Computed values

Task: estimate the r²SCAN+D3(BJ) result for AsO2 (Im-3m, No. 229).
Answer: density 5.349 g/cm³, mean distance to the nearest neighbour 1.826 Å, lattice constant a 7.358 Å and mean distance from the As site to its 2 nearest neighbours 1.826 Å

Task: estimate the GGA-PBEsol result for MgAg6Al (P4/mmm, No. 123).
Answer: lattice constant a 5.701 Å, lattice constant c 4.076 Å, density 8.756 g/cm³ and mean distance to the nearest neighbour 2.834 Å

Q: What does TASK give for SiCl4 (I-43m, No. 217) (at 1 GPa) (remark: doubtful)?
A: The mean electron effective mass is 5.87 electron masses.

Task: estimate the GGA-PBEsol result for FePb4 (P4/mcc).
Answer: bulk modulus 38 GPa

Task: estimate the HSE result for LuAl2GaN4 (Cmmm).
Answer: density 7.382 g/cm³, mean distance to the nearest neighbour 2.105 Å, lattice constant a 6.079 Å, lattice constant b 8.548 Å, lattice constant c 3.070 Å and mean distance from the Lu site to its 6 nearest neighbours 2.227 Å

Task: estimate the r²SCAN result for Ag8Li (P-3m1, No. 164) (-2.25% uniaxial strain along [0001], other dimensions held).
Answer: density of states within about 0.2 eV of the Fermi level 0.261 states/eV per atom, energy relative to the unstrained cell 4.501 meV/atom and uniaxial stress, positive in tension -3.606 GPa

Q: What does HSE give for ScIrFeB2 (I-4m2, No. 119)?
A: The formation energy is -0.61 eV per atom.

Q: What does r²SCAN+D3(BJ) give for Na2PdBr6 (R-3)?
A: The shear modulus (Hill average) is 9.25 GPa, the Young's modulus (Hill average) is 23.75 GPa, the elastic constant C11 is 36.54 GPa, the elastic constant C12 is 14.32 GPa and the elastic constant C13 is 11.54 GPa.

Task: estimate the HISS result for MoCo4Al5 (P4/mmm, No. 123).
Answer: volume 11.7 Å³ per atom

Q: What does r²SCAN+D3(BJ) give for TiSn2NbTe8 (P3m1)?
A: The theoretical band gap is 0.00 eV.

Task: estimate the DD-r²SCANH result for InAl3STe5 (Cm).
Answer: theoretical smallest direct gap 1.790 eV

Q: What does MS1 give for TaOBr3 (Aem2, No. 39) (remark: doubtful)?
A: The hole mass (harmonic mean over directions) is 2.106 m_e.

Task: estimate the r²SCAN result for Ba2GaFe3O8 (P3, No. 143) (remark: not the ground state).
Answer: net magnetic moment 1.07 μB per atom

Task: estimate the GGA-PBEsol result for NiAs-type VS (at 5 GPa).
Answer: volume 12.4 Å³ per atom
When VS (P63/mmc) at ambient pressure is measured, the volume is 14.21 Å³/atom (diffraction).

Q: What does TM give for MgCu2SiS2TeSe (Cc, No. 9)?
A: The density of states within about 0.4 eV of the Fermi level is 0.393 states/eV per atom.

Q: What does DFT-LDA give for Sr3Al3Si2NbO14 (P321) (remark: doubtful: it includes the strain energy of another functional's geometry)?
A: The formation energy is -3.33 eV per atom.

Task: estimate the optPBE-vdW result for AuAg (P21/m, No. 11) (on the lattice of AuIn).
Answer: density of states within about 0.2 eV of the Fermi level 0.301 states/eV per atom

Task: estimate the HISS result for Pt5PbGe (P4/mmm, No. 123).
Answer: volume 16.5 Å³ per atom

Task: estimate the SevenNet-l3i5 (machine-learned potential) result for Na2Ga2SeTe3 (Fmm2, No. 42) (+2.4% biaxial strain in the (010) plane).
Answer: volume 29.2 Å³ per atom

Q: What does HSE give for MgGa2Se4 (P-42m, No. 111) (on the lattice of MgIn2Se4)?
A: The mean electron effective mass is 0.17 electron masses.

Q: What does r²SCAN give for Sn2Se3 (C2/c, No. 15) (on the lattice of Pb2Se3) (remark: doubtful: it relaxed to a cell whose proportions differ from the given one's by over 8%)?
A: The theoretical band gap is 0.13 eV.

Q: What does r²SCAN+D4 give for C5H10N2Te2 (C2/c, No. 15) (at 6 GPa)?
A: The mean electron effective mass is 1.02 electron masses.

Task: estimate the HSE result for Al2TeSe2 (P1, No. 1).
Answer: theoretical band gap 2.95 eV

Task: estimate the GGA-PBEsol result for MgZr2Pt4Zn (R-3m, No. 166).
Answer: lowest optical phonon at the zone centre (negative if imaginary) -29.47 cm⁻¹

Task: estimate the r²SCAN+rVV10 result for Fe2Ir4GaAl (P4/mmm).
Answer: net magnetic moment 1.13 μB per atom

Task: estimate the r²SCAN result for Ta3Co3Cu4 (P3m1, No. 156).
Answer: formation energy 0.30 eV per atom

Q: What does r²SCAN give for LaIrSbO6 (P-31c, No. 163)?
A: The formation energy is -2.02 eV per atom.

Task: estimate the r²SCAN result for rock-salt InP (Fm-3m) (-1% biaxial strain in the (001) plane).
Answer: volume 20.5 Å³ per atom
As measured, unstrained InP (F-43m) has a volume of 25.27 Å³/atom (diffraction).

Task: estimate the SOGGA result for C3I3P3 (R-3c, No. 167) (at 3 GPa).
Answer: theoretical smallest direct gap 1.155 eV

Q: What does r²SCAN give for WCrOs (Imma, No. 74)?
A: The density is 16.83 g/cm³, the mean distance to the nearest neighbour is 2.537 Å, the lattice constant a is 4.777 Å, the lattice constant b is 5.154 Å, the lattice constant c is 6.828 Å and the mean distance from the Os site to its 6 nearest neighbours is 2.492 Å.

Q: What does GGA-PBEsol give for Fe3Mn2Pt4Ni3 (P2/m, No. 10) (remark: doubtful)?
A: The volume is 12.7 Å³ per atom.

Task: estimate the HSE12s result for ZrMnZn3Hg (R3m, No. 160) (+1.6% uniaxial strain along [0001]).
Answer: net magnetic moment 0.59 μB per atom